Calculated properties

We ran r2SCAN on BeInAlTe3Se (space group P1) and found that its average volume per atom is 29.4 Å3/atom. We ran SevenNet-l3i5 (machine-learned potential) on Al2NbPt (space group P4/mmm) (+1.5% uniaxial strain along [001]) and found that its average volume per atom is 15.7 Å3/atom. We ran Stillinger-Weber (force field) on HgSeTeZn (space group Cc) and found that its average volume per atom is 28.0 Å3/atom. When C4Ti3V (space group I4/mmm) is calculated with r2SCAN, the average volume per atom is 9.8 Å3/atom. We ran r2SCAN+SOC on Mg2S4SeZn3 (space group R3m) and found that its average volume per atom is 21.4 Å3/atom. When F2Zn (space group R-3m) is calculated with r2SCAN+D3(BJ), the average volume per atom is 11.4 Å3/atom. When F2Zn (P42/mnm) is measured, the volume is 11.56 Å³/atom (diffraction). When Ru3Ta (space group I4/mmm) is calculated with r2SCAN, the average volume per atom is 14.6 Å3/atom. We ran BEEF-vdW on Ca2MgAsClI2 (space group Pm) and found that its average volume per atom is 38.5 Å3/atom.